First-principles data

At the PBEsol level, Pt4GeSi3 in No. 160 shows a cell volume per atom of 15 Å³/atom.

According to non-SCC DFTB (tight binding), low quartz (silica) ((0001) biaxial strain, ε = -1.2%) has a cell volume per atom of 12 Å³/atom. Experiment gives unstrained SiO2 (P3121) a volume of 12.58 Å³/atom (diffraction).

At the PBE level, Zr3TiN4 in No. 123 ((001) biaxial strain, ε = +1.5%) shows a cell volume per atom of 12 Å³/atom.

At the MACE-MPA-0 (machine-learned potential) level, AlB2-type scandium diboride (under 12 GPa pressure) shows a cell volume per atom of 9 Å³/atom. When ScB2 (P6/mmm) at ambient pressure is measured, the volume is 10.08 Å³/atom (diffraction).

According to r2SCAN, WMoO6 in No. 74 has a cell volume per atom of 14 Å³/atom.

At the SevenNet-l3i5 (machine-learned potential) level, TiNbGa2 in No. 47 shows a cell volume per atom of 16 Å³/atom.

At the rigid-ion Morse (force field) level, MgZn2O3 in No. 8 (uniaxially strained by +2% along [010]) shows a cell volume per atom of 12 Å³/atom.

According to r2SCAN, TiNiSi4 in No. 38 (under 4 GPa pressure) has a cell volume per atom of 13 Å³/atom.

At the EAM (force field) level, AlCu in P-6m2 (-2% uniaxial strain along [1-100]) shows a cell volume per atom of 13 Å³/atom. Experimentally, unstrained AlCu (C2/m) has a volume of 14.03 Å³/atom (diffraction).

At the r2SCAN+D4 level, Ga4TeSeS2 in No. 156 shows a cell volume per atom of 24 Å³/atom.

At the PET-OMat-S (machine-learned potential) level, RuNi3Si8 in No. 65 shows a cell volume per atom of 14 Å³/atom.

According to PET-OMat-S (machine-learned potential), GaAlSbBi in No. 156 ((0001) biaxial strain, ε = -1.5%) has a cell volume per atom of 31 Å³/atom.